Computed values

Within r²SCAN+rVV10, ordered Ba0.5Sr0.5TiO3 in P4/mmm, No. 123 is found to have a calculated density of 5.66 g/cm³, a ΔE vs. competing phases of 4 meV per atom and a cohesive energy of 6.61 eV per atom.
Cl7Cs3Mg2 in I4/mmm, No. 139 was studied in r²SCAN+rVV10, where its mean atomic volume equals 28.5 Å3/atom. Experiment gives it a volume of 27.95 Å³/atom (diffraction).
Within DFT (r2SCAN), Fe5Ni6Si in Pmmm is found to have a mean atomic volume of 11.1 Å3/atom.
Al10MgO16 in R3m, No. 160 was studied in DFT (r2SCAN), where its shear modulus μ equals 114 GPa and its modulus of elasticity equals 291 GPa.
SrZrSi2O7 in P21/c was studied in an estimate of Ce³⁺'s light (r²SCAN+U ΔSCF and a learned potential's force constants, scaled to measurement), where its estimated Ce³⁺ 5d→4f emission energy equals 3.98 eV.
Within DFT (r2SCAN), FeMo24W7 in Fm-3m, No. 225 is found to have a largest atomic magnetic moment of 3.02 μB, a volume magnetization μ0M of 0.07 T, an absolute spin polarisation at the Fermi level of 12 % and an energy gain of the FM state over the most stable alternative spin configuration of 21 meV per magnetic atom.
Fe3Zn4 in I4/mmm, No. 139 was studied in DFT (r2SCAN), where its mean atomic volume equals 13.0 Å3/atom.
Within r²SCAN+rVV10, Ba2NbO6Tm in Fm-3m, No. 225 is found to have a calculated density of 7.16 g/cm³ and a ΔE vs. competing phases of -88 meV per atom.